Within HSEsol, of the electrons alone, at long wavelengths, MgBe2As2 [P-3m1] is found to have a birefringence δ of 0.040 and an index of refraction of 3.074. Within HSE06, hexagonal Zn₅O₄S [P6₃/mmc] is found to have a theoretical E_gap of 0.00 eV. LiRhPdSb [P4/nmm] was studied in r²SCAN, where its cell volume per atom equals 15.2 A^3/atom. Within HSE06, tetragonal Sr₄Sn₃O₁₀ [I4/mmm] is found to have a highest Γ-point phonon frequency without LO–TO splitting (HSE06) of 766 cm-1, a HSE06 IIR of the most intense line of 2923 km/mol per formula unit, a total IR intensity per unit volume (HSE06) of 52.22 km/mol per Å³, a HSE06 IR intensity ratio I_max/ΣI of 24 % and a position of the strongest IR peak (HSE06) of 251 cm-1. orthorhombic SrRh₂O₄ [Pnma] (element: Sr) was studied in harmonic phonons in HSE06 (as a correction to r²SCAN's), where its wavenumber of the lowest-lying q = 0 optical phonon at the HSE06 level (negative for an unstable mode) equals 92 cm-1, its highest Γ-point phonon frequency without LO-TO splitting (HSE06) equals 643 cm-1, its HSE06 frequency of the lowest cell-doubling zone-boundary mode (imaginary modes shown as negative) equals 49 cm-1, its minimum phonon frequency ω_min from the HSE06 hybrid functional (negative if imaginary, otherwise 0) equals 0 cm-1, its highest phonon wavenumber from the HSE06 hybrid functional equals 652 cm-1 and its first moment of the normalized HSE06 phonon DOS equals 377 cm-1. Within r²SCAN+rVV10, triclinic Rb₄Th₂(P₂Se₆)₃ [P-1] is found to have a cell volume per atom of 28.8 A^3/atom. When Rb4Th2(P2Se6)3 (P1) is measured, the volume is 28.71 Å³/atom (223 K, diffraction). cubic KSrSbO₃ [P2₁3] was studied in r²SCAN, where its bulk modulus B0 equals 30 GPa. Within r²SCAN+rVV10, orthorhombic MgZn₄S₅ [Cmc2₁] is found to have a magnetic moment per atom of 0.00 μ_B/atom. Within Boltzmann equation in PET-MAD, on a structure that the potential relaxed and DFT didn't, orthorhombic PbYAlTe₄ [Pnma] (temperature: 300) is found to have a ratio of coherences' conductivity κC to total lattice thermal conductivity at room temperature (Boltzmann equation, machine-learned force field) of 13.08 %, a four-phonon scattering fraction for heat-carrying phonons at room temperature (BTE, MLIP) of 10.3 %, a Λ at κ_cum/κL = 0.5 (MLP-based phonon BTE, 300 K) of 27.7 nm, a MLIP lattice thermal conductivity in the a direction at room temperature from the phonon BTE of 0.60 W m-1 K-1, a MLIP-based phonon thermal conductivity in the b direction at room temperature from Boltzmann transport theory of 0.90 W m-1 K-1 and a κL,c(300 K) from MLIP + phonon BTE of 0.99 W m-1 K-1. TiSe2 [R-3m] was studied in r²SCAN+D4, for the best-conducting or the mean polarisation, where its threshold energy for interband transitions to give ε″ = 1 (most conductive or averaged polarisation) equals 0.41 eV. Within r²SCAN+rVV10, a (120)-oriented surface of orthorhombic KBaCu₂Sb₂ [Pnnm] is found to have a specific surface energy of 0.75 J/m². The (112) surface of Ti2TaB4 [Imm2] was studied in r²SCAN, where its specific surface energy equals 3.24 J/m². Within r²SCAN, triclinic YIr₄Sn₃Sb₉ [P1] is found to have a cell volume per atom of 24.2 A^3/atom. alpha-carbon tetrafluoride was studied in HSE06, where its theoretical E_gap equals 11.73 eV. cubic RhAsSe [P2₁3] was studied in HSE06, where its theoretical smallest direct gap equals 1.96 eV. Cs2Cd7SnSe10 [C2/c] was studied in HSE06, where its theoretical smallest direct gap equals 1.82 eV. trigonal CaBeO₂ [P3₁21] (temperature: 300, grain: 20) was studied in r²SCAN, where its r2SCAN Boltzmann-transport lattice thermal conductivity κl along the best-conducting direction at room temperature equals 10.57 W m-1 K-1, its isotopically pure average lattice thermal conductivity at room temperature (r2SCAN, BTE) equals 9.44 W m-1 K-1, its r2SCAN BTE 4ph share of heat-carrying phonon scattering at room temperature equals 3.7 %, its mean free path above which phonons carry half of the heat at room temperature (Boltzmann transport, r²SCAN) equals 47.1 nm, its κph,a (300 K, r2SCAN BTE) equals 8.77 W m-1 K-1 and its b-axis lattice thermal conductivity at room temperature from the Boltzmann transport equation with r2SCAN equals 8.77 W m-1 K-1. The (213) surface of RuBe3 [I4/mmm] was studied in r²SCAN, where its specific surface energy equals 2.51 J/m². Within r²SCAN, cubic RuPdAs₆ [Pn-3] is found to have a ΔHf of -0.34 eV/atom. tetragonal BaCd(O₂)₂ [I4₁/a] was studied in r²SCANh, of the electrons alone, at long wavelengths, where its birefringence δ equals 0.000 and its index of refraction equals 1.819. tetragonal Ag₂ZnSiTe₄ [I-4] (temperature: 600, bands: hse06, carriers: electrons, doping: 19) was studied in strained cells' stresses (r²SCAN+rVV10), where its longitudinal modulus used as AMSET input equals 73 GPa. BiGaO3 [R3c] was studied in r²SCAN+U, where its crystal density equals 8.94 g cm⁻³. Be2GeSiP4 [I-4] was studied in HSE06, where its theoretical E_gap equals 1.56 eV. tetragonal Ti₄N₅ [I4/m] was studied in r²SCAN, where its crystal density equals 4.74 g cm⁻³, its energy relative to competing phases equals 43 meV atom⁻¹, its cohesive energy equals 6.47 eV/atom and its DOS(EF) equals 0.22 per eV per atom. Within perturbation theory (r²SCAN), rhombohedral Co₃InSnS₂ [R-3m] is found to have an electronic dielectric constant supplied to AMSET of 30.4. RbNaMo2O4 [R-3m] (temperature: 300) was studied in Boltzmann equation in PET-OMat, on a structure that the potential relaxed and DFT didn't, where its mean lattice thermal conductivity κL at room temperature (BTE, machine learning potential) equals 10.31 W m-1 K-1, its lattice thermal conductivity (LTC) along the highest-LTC direction, MLFF-based BTE, 300 K equals 14.23 W m-1 K-1, its LTC in the most thermally resistive direction at room temperature from the phonon Boltzmann equation with MLIP force constants equals 2.48 W m-1 K-1, its lattice thermal conductivity anisotropy ratio κ_max/κ_min at room temperature (BTE, machine-learned potential) equals 5.75, its MLIP-BTE average κ_lat at room temperature with no isotope scattering equals 10.78 W m-1 K-1 and its average fractional linewidth Γ/ω at room temperature from the phonon BTE with an ML potential equals 1.93 %. A (0001)-oriented surface of rhombohedral Cs₄MgBi₂ [R-3m] was studied in r²SCAN, where its specific surface energy equals 0.11 J/m². Within r²SCAN+U, orthorhombic vanadium monoxide [Cmcm] is found to have a largest atom-resolved magnetic moment of 2.11 μB, a saturation magnetization of 0.00 T and a ferromagnetic stabilization energy relative to the lowest competing magnetic order of -508 meV per magnetic atom. Within r²SCAN, rhombohedral RbTlAl₂O₄ [R3] is found to have a shear modulus of 46 GPa and a modulus of elasticity of 117 GPa. Within r²SCAN+U, orthorhombic CrV₂O₄ [Imma] is found to have a magnetic moment per atom of 0.00 μ_B/atom. Within r²SCAN+U, CuGeO3 [P21/c] is found to have a highest Γ-point phonon frequency without LO–TO splitting of 782 cm-1, a ratio of strongest-line to total infrared intensity (I_max/I_tot) of 20 %, an integrated molar absorption coefficient of the strongest IR line of 645 km/mol per formula unit, a summed intensity of all IR-active modes per unit volume of 61.53 km/mol per Å³ and a position of the strongest IR band of 548 cm-1. When CuGeO3 (orthorhombic, Pmma) is measured, the highest zone-centre phonon is 880 cm⁻¹ (powder, 300 K, FT-Raman spectroscopy). tetragonal CuPN₂ [I-4m2] was studied in r²SCAN, where its theoretical E_gap equals 1.21 eV.